Calculated properties

Sc2SeTe2 (R3m, no. 160) / PBE+D3(BJ) / reciprocal of the direction-averaged inverse hole effective mass 0.251 m0 / G_H 21.55 GPa / E_VRH 53.79 GPa / elastic stiffness c11 83.98 GPa / elastic stiffness c12 21.44 GPa
ordered CdSe0.4Te0.6 (I-4m2, no. 119) / r²SCAN / theoretical E_g 0.95 eV [measured: CdSe0.4Te0.6 (alloy): band gap = 1.32 eV (minimum of gap versus composition)]
CrNbSe4, ultrathin sheet / GGA-PBEsol / total magnetic moment per atom 0.39 μB/atom
AlAs2Ga5P4 (P3m1, no. 156), +0.8% uniaxial strain parallel to [11-20] / GGA-PBEsol / reciprocal of the direction-averaged inverse hole effective mass 0.184 m0 / strain energy 0.475 meV per atom / stress along the uniaxial loading direction (positive for tension) 0.890 GPa
Ga3AlSbAs3 (Pm) / LDA (remark: doubtful: the gap is so narrow that the bands may be inverted) / reciprocal of the direction-averaged inverse hole effective mass 0.054 m0
Zr2Te3 (R-3), +1.5% uniaxial strain along [0001], other dimensions held / GGA-PBEsol / density of states within about 0.2 eV of the Fermi energy 0.483 states/eV per atom / strain energy 1.358 meV per atom / stress along the uniaxial loading direction (positive for tension) 1.307 GPa
CuN2RbSc (P-4m2, no. 115) / r²SCAN / total magnetic moment per atom 0.19 μB/atom
Nb2CSb (P63/mmc), on the lattice of Nb2CAs / r²SCAN (remark: without LO-TO splitting) / maximum zone-center phonon frequency (no LO-TO splitting) 665 cm^-1
MgZrAgTl (F-43m) / r²SCAN / total density of states (TDOS) at E_F 0.402 states/eV per atom / mean carrier speed at the Fermi energy 4.680 10⁵ m/s
3C-GaP / PBEsol+D3(BJ) / volume 20.1 Å3/atom [measured: volume = 20.24 Å³/atom (diffraction)]
AlGaO3 (R32, no. 155), lattice parameters set to InAlO3 values / GGA-PBE / G_H 52.36 GPa / E_VRH 134.6 GPa / elastic stiffness c11 201.6 GPa / elastic stiffness c12 92.63 GPa / elastic stiffness c13 24.76 GPa
ordered Sc0.8In0.2N (C2/m, no. 12) / LDA / average electron effective mass 0.41 m0
wurtzite AlP (P63mc, no. 186), +1% uniaxial strain parallel to [11-20] / GGA-PBE / volume 21.0 Å3/atom
Mo (Im-3m, no. 229), P = 20 GPa / LDA (VWN) / density of states within about 0.2 eV of the Fermi energy 0.617 states/eV per atom / mean carrier speed at the Fermi energy 8.350 10⁵ m/s
AlB5N6 (Pm, no. 6) / HSEsol / theoretical direct band gap 3.860 eV
Sc3Al2GaN6 (R3) / PET-OMAD-S (machine-learned potential) (remark: without LO-TO splitting) / maximum zone-center phonon frequency (no LO-TO splitting) 676 cm^-1